Simulation summary

B₂Y (I4/mmm, #139) by HSE06 => calculated band gap 0.0 eV [measured: B2Y (P6/mmm): band gap 0 eV (metallic, no gap)]
MgN₂Zn₂ (P3̄m1, #164), -1% biaxial strain in the (0001) plane by HSE06 => calculated band gap 1.4 eV
Br₆InRbZn (P312, #149) by RS-DDH => calculated band gap 5.1 eV
SnHg2MgTe4 (I-4) by HSE06 => calculated band gap 0.9 eV
H₂PtSr (R3̄m, #166) by HSE06 => calculated band gap 1.8 eV
GeO₄Si (Cmmm, #65) by HSE06 => calculated band gap 5.3 eV
Li2PbSnCl6 (R3) by LDA => calculated band gap 3.3 eV
C₄HfSiV₂ (P3m1, #156), on the lattice of HfCr2SiC4 by HSE06 => calculated band gap 0.0 eV
TlCuHfSe3 (Cmcm) by HSE03 => calculated band gap 1.0 eV
Al₂As₂Ga₂PSb (P2, #3) by LDA => calculated band gap 0.4 eV
AgCdY₂ (P4/mmm, #123) by HSE06 => calculated band gap 0.0 eV
TaW2CN2 (Amm2) by PBEsol => calculated band gap 0.0 eV
Na2SnZrTe4 (P2/m) by r2SCAN0 => calculated band gap 0.9 eV
antiperovskite InNSc₃ (Pm3̄m, #221), -3.6% uniaxial strain along [110], other dimensions held by OFR2 => calculated band gap 0.0 eV
As₂BaPt (P2/m, #10) by HSE06 => calculated band gap 0.0 eV
scheelite-type ScVO4 (I41/a), -1% biaxial strain in the (110) plane by DD-RSH-CAM => calculated band gap 5.0 eV [measured: unstrained ScVO4 (I41/amd): optical gap 3.49 eV (77 K, lowest band of the luminescence excitation spectrum)]
rhombohedral MoS₂, +3% uniaxial strain along [11-20], other dimensions held by BEEF-vdW => calculated band gap 0.9 eV
PtSnTe₈Zr₂ (P3m1, #156) by HSE06+D3(BJ) => calculated band gap 0.0 eV
L11 PdPt (R3̄m, #166) by HSE06 => calculated band gap 0.0 eV
Ca₂LaO₆Ru (P1̄, #2) by B3PW91 (remark: not the ground state) => calculated band gap 2.4 eV
γ-N₄Si₃ (Fd3̄m, #227), +2.4% uniaxial strain along [001], other dimensions held by M06 => calculated band gap 5.5 eV [measured: unstrained N4Si3 (γ, spinel, Fd-3m): band gap 5.05 eV (direct)]
chalcopyrite MgP₂Si by HSE06 => calculated band gap 2.0 eV [measured: band gap 2.03 eV (chalcopyrite, 298 K, pseudodirect, E perpendicular to c, photoconductivity)]
Mg3Zn2O5 (R-3m), -0.8% biaxial strain in the (0001) plane by r2SCAN => calculated band gap 3.7 eV
Mg₂S₃SeSn₂ (Pmm2, #25) by HISS+SOC => calculated band gap 0.8 eV
C₂GaKO₆ (R3̄, #148), on the lattice of KAlC2O6 by HSE06 => calculated band gap 6.0 eV
Mg2GeSe4 (Fd-3m), at 3 GPa by HSE06 => calculated band gap 0.3 eV [measured: Mg2GeSe4 (orthorhombic, Pnma) at ambient pressure: band gap 2.02 eV (single crystal)]
AgBa₄Zn (P4/mmm, #123) by HSE03+SOC => calculated band gap 0.0 eV
InSrZn₂ (F4̄3m, #216) by HISS => calculated band gap 0.0 eV
IrO2 (P42/mnm), -1.5% uniaxial strain along [001] by HSE06 => calculated band gap 0.0 eV [measured: unstrained IrO2 (rutile, P42/mnm): band gap 0 eV (metallic, no gap)]
AgAuIn₂Zr₈ (C2/m, #12), +1% biaxial strain in the (001) plane by PBEsol => calculated band gap 0.0 eV
CaSr3Zn2 (P4mm) by LDA => calculated band gap 0.0 eV
AgBa₂Sb (Fm3̄m, #225) by PBEsol => calculated band gap 0.2 eV